Formula, Symmetry, System, Functional, Remark, Result, experimental value
potassium scandium magnesium fluoride (KScMg₂F₈), Cm, -, PBE, -, volume 14 Å³/atom, -
gold sodium telluride (AuNaTe₄), P2/c, -, PBEsol, doubtful: the gap is so narrow that the bands may be inverted, electron effective mass 0.27 m_e, -
Ge₅Si, P3̄m1, -, HSE06@PBE, -, computed smallest direct gap 0.854 eV, -
chromium iron germanide (Cr₃Fe₃Ge₂), Amm2, -, SevenNet-l3i5 (machine-learned potential), -, formation energy -0.1 eV/atom, -
niobium carbide, P6̄m2, -, PBEsol, -, density 7.689 g/cm³; mean distance to the nearest neighbour 2.257 Å; lattice constant a 3.026 Å; lattice constant c 2.858 Å; mean distance from the C site to its 6 nearest neighbours 2.257 Å, "NbC (cubic, Fm-3m): density = 7.82 g/cm³ (theoretical (fully dense))"
Fe₃Co₂Ni intermetallic, P4/mmm, -3% biaxial strain in the (001) plane, PBE, -, strain normal to the (001) plane 6.102 %, -
Ba₂LaAsO₆, Fm3̄m, -, PBEsol, -, computed band gap 3.7 eV, -
InS, -, "sheet, +2.4% uniaxial strain along a shortest lattice vector, other dimensions held", r²SCAN, -, electron effective mass 0.25 m_e, -
LaSO, Cmce, -2.25% biaxial strain in the (001) plane, r²SCAN, -, "energy relative to the unstrained cell 11.09 meV/atom; mean in-plane stress, positive in tension -4.051 GPa", -
V₂SbAsS₆, Cm, -, WC, doubtful: it includes the strain energy of another functional's geometry, formation energy -0.6 eV/atom, -
ordered In₀.₈Ga₀.₂Sb, R3m, -, PBE, -, volume 35 Å³/atom, -
magnesium mercury telluride (Mg₆HgTe₇), R3m, -, PBE, -, hole mass (harmonic mean over directions) 0.253 m_e, -
alpha-NaAlO2, R-3m, -2.4% biaxial strain in the (0001) plane, PBE, without LO-TO splitting, highest zone-center phonon 684 cm-1, -
W₂Hf₂S₃Te₅, Pm, on the lattice of W2Mo2S3Te5, r2SCAN+rVV10, -, density of states within about 0.4 eV of the Fermi level 0.625 states/eV per atom, -
2H-gallium arsenide, -, -, CHGNet 0.3.0 (machine-learned potential), -, bulk modulus 26 GPa, "GaAs (F-43m): bulk modulus = 75.5 GPa (300 K, adiabatic)"
Li4PtPdF12, R-3m, -, PBE, -, computed band gap 1.6 eV, -
strontium niobium titanium oxide (Sr₃NbTi₂O₉), P4/mmm, -, LAK, doubtful: it includes the strain energy of another functional's geometry, formation energy -3.4 eV/atom, -
ordered Sn₀.₅Ge₀.₅O₂, Cmmm, -, PBE, -, lowest optical phonon at the zone centre (negative if imaginary) 40.58 cm⁻¹, -
KSrCO₃F, P6̄m2, +3% uniaxial strain along [0001], PBEsol, -, volume 16 Å³/atom, "unstrained KSrCO3F (P-6m2): volume = 16.07 Å³/atom (293 K, diffraction)"
barium copper tungsten oxide (Ba₂CuWO₆), Fm3̄m, +3.6% shear strain between [110] and [001], LDA, -, magnetic moment 0.0 μB/atom, -
ordered Hf₀.₅Zr₀.₅S₂, P3̄m1, at 4 GPa, GW (G0W0@PBE), -, computed smallest direct gap 2.063 eV, -
beta-gallium oxide, -, "+3% uniaxial strain along [010], other dimensions held", HSE06@PBE, -, computed band gap 3.4 eV, unstrained Ga2O3 (C2/m): band gap = 4.9 eV (bulk)
rock-salt cesium hydride, Fm3̄m, -, PBE+D3(BJ), -, volume 32 Å³/atom, volume = 32.40 Å³/atom (diffraction)
Si₅C₃Ge₂, I4̄m2, "+3% biaxial strain in the (001) plane, other dimensions held", r²SCAN, -, "density of states within about 0.2 eV of the Fermi level 0.097 states/eV per atom; energy relative to the unstrained cell 21.12 meV/atom; mean in-plane stress, positive in tension 7.737 GPa", -